With SevenNet-0 (machine-learned potential), we obtain for TiVCu3Cd3 [P4mm] (remark: doubtful: it relaxed to a cell whose proportions differ from the given one's by over 8%; without LO-TO splitting) a maximum zone-center phonon frequency (no LO-TO splitting) of 242 cm⁻¹.
Calculations on ordered CdSe$_{0.25}$Te$_{0.75}$ [R3m] (at 6 gigapascals) with RPBE yield a theoretical band gap of 0.61 eV.
With MACE-MPA-0 (machine-learned potential), we obtain for HfSiCSn [P3m1] (remark: without LO-TO splitting) a maximum zone-center phonon frequency (no LO-TO splitting) of 716 cm⁻¹.
Calculations on Nb3AsP2 [Cc] with DFT-PBEsol yield a lowest optical phonon frequency at Γ (imaginary shown as negative) of 133.6 cm⁻¹.
Calculations on LiI [P63mc] (-0.75% biaxial strain in the (0001) plane) with HSE03 yield a theoretical E$_{g}$^dir of 5.296 eV. Experimentally, LiI (P63mc) has an optical gap of 6.12 eV (film, exciton spectrum).
Calculations on AlCu [P4/mmm] (-2.25% axial strain in the [110] direction) with DFT-PBEsol yield a lowest optical phonon frequency at Γ (imaginary shown as negative) of 216.9 cm⁻¹.
With DFT-PBEsol, we obtain for a sheet of SnS (remark: doubtful) a valence band maximum below the vacuum level of 4.46 eV.
With DFT (LDA), we obtain for K$_{2}$Sn$_{2}$Se$_{5}$ [C2/c] (at 4.5 gigapascals) an electron effective mass of 0.33 m₀.